First-principles data

At the SCAN level, alpha-CdSO₄ shows an a-axis lattice constant of 6.562 angstrom, a b of 4.692 angstrom and a cell parameter along the c axis of 4.716 angstrom. In the lab, it shows a = 6.558, b = 4.698, c = 4.719 Å (diffraction, on the paper's own axes).
At the revPBE+D3 level, YFe$_3$ (R$\bar{3}$m) shows an a-axis lattice constant of 5.016 angstrom and a cell parameter along the c axis of 23.999 angstrom. Measurements on it find a = 5.133, c = 24.6 Å (PuNi3 type).
At the rVV10 level, m-Li$_2$ZrO$_3$ shows an a-axis lattice constant of 5.422 angstrom, a b of 9.109 angstrom, a cell parameter along the c axis of 5.451 angstrom and a lattice angle β of 112.14 deg. As measured, it has a = 5.427, b = 9.031, c = 5.423 Å (powder X-ray diffraction, on the paper's own axes).
At the PBE+D3 level, Sr$_2$SnS$_3$F$_2$ (Pnma) shows an a-axis lattice constant of 5.922 angstrom, a b of 18.948 angstrom and a cell parameter along the c axis of 5.906 angstrom. As measured, Sr2SnS3F2 (Pnma) has a = 5.936, b = 18.842, c = 5.949 Å (diffraction, on the paper's own axes).
At the SCAN level, L21 Ru$_2$MnSi shows an a-axis lattice constant of 5.854 angstrom. Experiment gives it a = 5.887 Å (powder).
According to PBE+D3, PrLuSe$_3$ (Cmcm) has an a-axis lattice constant of 4.003 angstrom, a b of 12.947 angstrom and a cell parameter along the c axis of 9.907 angstrom. As measured, it has a = 4.005, b = 12.996, c = 9.865 Å (193 K, diffraction, on the paper's own axes).
At the r2SCANh level, rhombohedral Cs$_4$PbBr$_6$ shows an a-axis lattice constant of 13.827 angstrom and a cell parameter along the c axis of 17.420 angstrom. Experiment gives it a = 13.695, c = 17.303 Å (single crystal, single-crystal X-ray diffraction).
At the HSE06+D3 level, alpha-ThC$_2$ (C2/c) shows an a-axis lattice constant of 6.692 angstrom, a b of 4.140 angstrom, a cell parameter along the c axis of 6.652 angstrom and a lattice angle β of 103.02 deg. Measurements on it find a = 6.691, b = 4.231, c = 6.744 Å (monoclinic C2/c, powder, on the paper's own axes).
At the optB86b-vdW level, K$_3$Cr$_2$P$_3$S$_{12}$ (P2$_1$/c) (remark: it relaxed far from the starting structure) shows an a-axis lattice constant of 9.672 angstrom, a b of 11.908 angstrom, a cell parameter along the c axis of 19.301 angstrom and a lattice angle β of 113.59 deg.
According to DFT-HSE06, vacancy-ordered double perovskite Rb2SnBr6 (Fm-3m) has an a-axis lattice constant of 10.922 angstrom. Experiment gives it a = 10.577 Å (single crystal, 101 K, single-crystal X-ray diffraction).
At the revTPSS level, Mn3O4 (I41/amd) shows an a-axis lattice constant of 5.744 angstrom and a cell parameter along the c axis of 9.402 angstrom. As measured, it has a = 5.762, c = 9.439 Å (tetragonal).
According to DFT-PBE, Ba2SmInSe5 (Cmc21) has an a-axis lattice constant of 4.333 angstrom, a b of 19.268 angstrom and a cell parameter along the c axis of 13.450 angstrom. Experiment gives Ba2SmInSe5 (Cmc21) a = 4.287, b = 18.805, c = 13.25 Å (153 K, diffraction, on the paper's own axes).
According to PBE0, Ni2MnGa (Fm-3m) has an a-axis lattice constant of 5.859 angstrom. Experimentally, it has a = 5.825 Å (cubic L2_1 Heusler austenite, powder, neutron diffraction).
At the r2SCAN+D4 level, Ruddlesden-Popper Sr$_2$TiO$_4$ shows an a-axis lattice constant of 3.880 angstrom and a cell parameter along the c axis of 12.558 angstrom. As measured, Sr2TiO4 (I4/mmm) has a = 3.88, c = 12.6 Å (K2NiF4 type, X-ray diffraction).
At the revTPSS level, high-temperature GeS$_2$ (remark: it relaxed far from the starting structure) shows an a-axis lattice constant of 6.804 angstrom, a b of 16.339 angstrom, a cell parameter along the c axis of 14.935 angstrom and a lattice angle β of 92.06 deg. Experimentally, it has a = 6.695, b = 16.037, c = 11.423 Å (monoclinic layered, single crystal, 300 K, single-crystal X-ray diffraction, on the paper's own axes).
According to optB88-vdW, stolzite (PbWO$_4$) has an a-axis lattice constant of 5.502 angstrom and a cell parameter along the c axis of 12.121 angstrom. When PbWO4 (I41/a) is measured, a = 5.451, c = 12.034 Å (scheelite type).
At the DFT (LDA) level, chalcopyrite AgInS2 (I-42d) shows an a-axis lattice constant of 5.727 angstrom and a cell parameter along the c axis of 11.247 angstrom. In the lab, it shows a = 5.828, c = 11.19 Å (chalcopyrite, L.T., 298 K).
According to rev-vdW-DF2, CaBi$_2$ (Cmcm) has an a-axis lattice constant of 4.743 angstrom, a b of 17.060 angstrom and a cell parameter along the c axis of 4.544 angstrom. Experimentally, it has a = 4.696, b = 17.081, c = 4.611 Å (orthorhombic ZrSi2 type, 300 K, powder XRD, on the paper's own axes).
At the DFT-PBEsol level, K$_2$Sn$_2$S$_5$ (C2/c) shows an a-axis lattice constant of 11.041 angstrom, a b of 7.800 angstrom, a cell parameter along the c axis of 11.514 angstrom and a lattice angle β of 107.89 deg.
At the rev-vdW-DF2 level, α-MgH2 (P42/mnm) shows an a-axis lattice constant of 4.508 angstrom and a cell parameter along the c axis of 3.005 angstrom. Measurements on it find a = 4.517, c = 3.02 Å (tetragonal).
At the DFT-r2SCAN level, wurtzite GaN (P63mc) shows an a-axis lattice constant of 3.188 angstrom and a cell parameter along the c axis of 5.192 angstrom. As measured, it has a = 3.189, c = 5.186 Å (300 K).
At the HSEsol level, SrGa2O4 (P21/c) shows an a-axis lattice constant of 8.318 angstrom, a b of 8.922 angstrom, a cell parameter along the c axis of 10.612 angstrom and a lattice angle β of 94.11 deg.
At the LAK level, fluorite-type PrH$_2$ shows an a-axis lattice constant of 5.625 angstrom. Experimentally, PrH2 (Fm-3m) has a = 5.491 Å (diffraction).
At the HSE06+D3 level, Cs$_2$ZnSn$_3$Se$_8$ (P2$_1$2$_1$2$_1$) shows an a-axis lattice constant of 7.750 angstrom, a b of 12.279 angstrom and a cell parameter along the c axis of 18.190 angstrom. In the lab, Cs2ZnSn3Se8 (P212121) shows a = 7.815, b = 12.653, c = 18.375 Å (293 K, diffraction, on the paper's own axes).
At the DFT-r2SCAN level, GdAl$_2$ (Fd$\bar{3}$m) shows an a-axis lattice constant of 7.889 angstrom. Experimentally, GdAl2 (Fd-3m) has a = 7.9 Å (powder).
At the DFT-r2SCAN level, Mo (Im-3m) shows an a-axis lattice constant of 3.151 angstrom. When it is measured, a = 3.147 Å (bcc, 293 K).
According to optB88-vdW, Rh$_2$VSn (I4/mmm) has an a-axis lattice constant of 4.078 angstrom and a cell parameter along the c axis of 7.391 angstrom. Measurements on it find a = 4.062, c = 7.291 Å (diffraction).
At the r2SCAN+D4 level, vacancy-ordered double perovskite Cs$_2$SnBr$_6$ shows an a-axis lattice constant of 10.887 angstrom. In the lab, Cs2SnBr6 (Fm-3m) shows a = 10.8 Å.
At the DFT-HSE06 level, Ba$_3$GeS$_5$ (Pnma) shows an a-axis lattice constant of 12.106 angstrom, a b of 9.571 angstrom and a cell parameter along the c axis of 8.691 angstrom. When Ba3GeS5 (Pnma) is measured, a = 12.053, b = 9.55, c = 8.598 Å (296 K, diffraction, on the paper's own axes).
According to B3LYP, CeB$_4$ (P4/mbm) has an a-axis lattice constant of 7.279 angstrom and a cell parameter along the c axis of 4.163 angstrom. As measured, CeB4 (P4/mbm) has a = 7.205, c = 4.091 Å (tetragonal).
According to revTPSS, AuBe5-type ZrNi$_5$ has an a-axis lattice constant of 6.607 angstrom. Measurements on it find a = 6.708 Å (powder, X-ray diffraction).
According to optB86b-vdW, claudetite (As$_2$O$_3$) has an a-axis lattice constant of 4.526 angstrom, a b of 12.841 angstrom, a cell parameter along the c axis of 6.749 angstrom and a lattice angle β of 127.15 deg. When As2O3 (P21/c) is measured, a = 4.546, b = 13.001 Å (X-ray diffraction, on the paper's own axes).